ScY<sub>2</sub>AlO<sub>6</sub> [No. 187], constrained to the ScIn<sub>2</sub>AlO<sub>6</sub> lattice
functional: HSEsol
theoretical min. direct gap: 4.648 eV

MgZn<sub>2</sub>Se<sub>3</sub> [No. 156]
functional: GGA-PBE
remark: without LO-TO splitting
ω<sub>max</sub>(Γ): 313 1/cm

Au2P3 [C2/m], +1.5% uniaxial strain along [001]
functional: r2SCAN meta-GGA
a: 5.865 angstrom
unit cell dimension b: 14.36 angstrom
cell length c: 4.801 angstrom
volumetric mass density: 8.397 g/cm3
avg. NN distance r<sub>NN</sub>: 2.264 angstrom
minimum first-shell distance around P: 2.206 angstrom
measured: Au2P3 (C2/m): a = 5.863, b = 14.439, c = 4.674 Å (X-ray diffraction, on the paper's own axes)

LiVCl<sub>4</sub> [No. 109]
functional: GGA-PBE
highest spin magnetic moment among all atomic sites: 1.802 Bohr magnetons

Hf<sub>2</sub>ZrVSe<sub>8</sub> [No. 164]
functional: PBE+D3(BJ)
volume per atom: 23 Å³ per atom

ordered ZnS<sub>0.6</sub>Se<sub>0.4</sub> [No. 160], -2% [1-100] uniaxial strain
functional: GGA-PBE
average lateral strain: 0.574 %

Ti<sub>3</sub>Hf<sub>2</sub>C<sub>2</sub>N<sub>3</sub> [No. 139]
functional: PET-OMat-S (machine-learned potential)
volume per atom: 11 Å³ per atom

Ru<sub>3</sub>Co<sub>2</sub> [No. 164]
functional: DFT-LDA
density of states within about 0.2 eV of the Fermi energy: 1.583 states/eV per atom
spin polarisation in the vicinity of the Fermi level: -22.18 %
highest spin magnetic moment among all atomic sites: 0.646 Bohr magnetons

Sc5InN6 [P4/mmm]
functional: GGA-PBEsol
volume per atom: 11 Å³ per atom

Sb<sub>2</sub>Se<sub>2</sub>Te [No. 160], -2% (0001) biaxial strain
functional: PBE+D3(BJ)
volume per atom: 27 Å³ per atom
measured: unstrained Sb2Se2Te (R3m): volume = 28.79 Å³/atom (diffraction)

Re<sub>2</sub>SSe<sub>2</sub>Te [No. 164]
functional: PBE+D3(BJ)
ΔH<sub>f</sub>: -0.1 eV/atom

Si<sub>2</sub>CO<sub>6</sub> [No. 5], +1.2% [010] uniaxial strain
functional: HSE06@PBE
theoretical bandgap energy: 8.4 eV

CsCeO<sub>2</sub> [No. 123], ε = +2% along [001], all other strain components zero
functional: DFT-LDA
avg. NN distance r<sub>NN</sub>: 2.429 angstrom
minimum first-shell distance around Ce: 2.189 angstrom
distance from cerium to the furthest atom in its first coordination sphere: 2.189 angstrom

ordered In<sub>0.5</sub>Ga<sub>0.5</sub>Te [No. 23]
functional: GGA-PBEsol
distance from tellurium to the furthest atom in its first coordination sphere: 2.815 angstrom

YInN<sub>2</sub> [No. 12]
functional: GGA-PBEsol
volumetric mass density: 7.125 g/cm3
avg. NN distance r<sub>NN</sub>: 2.346 angstrom
a: 17.45 angstrom
unit cell dimension b: 3.379 angstrom
cell length c: 5.800 angstrom
cell angle beta (conventional cell): 108.6 degrees

Mg<sub>2</sub>CdPAs [No. 156]
functional: GGA-PBE
volumetric mass density: 4.170 g/cm3
avg. NN distance r<sub>NN</sub>: 2.685 angstrom
a: 4.247 angstrom
cell length c: 6.805 angstrom
avg. NN distance at the Cd site (4 neighbors): 2.687 angstrom

In<sub>2</sub>GaAlS<sub>6</sub> [No. 187], pressure: 3 GPa
functional: GGA-PBE
relative change in volume ΔV/V<sub>0</sub>: -3.632 %

CoRh<sub>2</sub>NiAl<sub>4</sub> [No. 107]
functional: SevenNet-l3i5 (machine-learned potential)
compression modulus: 177 GPa

GaBi [No. 166]
functional: GGA-PBE
volume per atom: 27 Å³ per atom

KTiHf<sub>2</sub>O<sub>6</sub> [No. 225]
functional: MACE-MPA-0 (machine-learned potential)
Hill-averaged shear modulus G<sub>H</sub>: 77.30 GPa
Young's modulus (Voigt–Reuss–Hill average): 199.7 GPa
C11: 329.5 GPa
C12: 74.95 GPa
C44: 54.71 GPa
Poisson's ratio from the Hill-averaged bulk and shear moduli: 0.292

B<sub>2</sub>NSb [No. 156], (0001) biaxial strain, ε<sub>∥</sub> = +2%, ε<sub>⊥</sub> = 0
functional: GGA-PBE
theoretical bandgap energy: 0.0 eV

Si<sub>5</sub>C<sub>3</sub>Ge<sub>2</sub> [No. 8], +2.4% [001] uniaxial strain
functional: PET-OMat-S (machine-learned potential)
E(ε) − E(0): 4.848 meV atom⁻¹
longitudinal stress in uniaxial tension (+) or compression (−): 4.325 GPa

ordered InSe<sub>0.5</sub>S<sub>0.5</sub> [No. 187], +1% (0001) biaxial strain
functional: PET-MAD-S 1.6+D3(BJ) (machine-learned potential)
E(ε) − E(0): 1.543 meV atom⁻¹
average in-plane stress (σ<sub>xx</sub> + σ<sub>yy</sub>)/2 (tensile > 0): 0.863 GPa

Rb<sub>4</sub>MnO<sub>4</sub> [No. 2]
functional: PBE+U
ΔH<sub>f</sub>: -1.6 eV/atom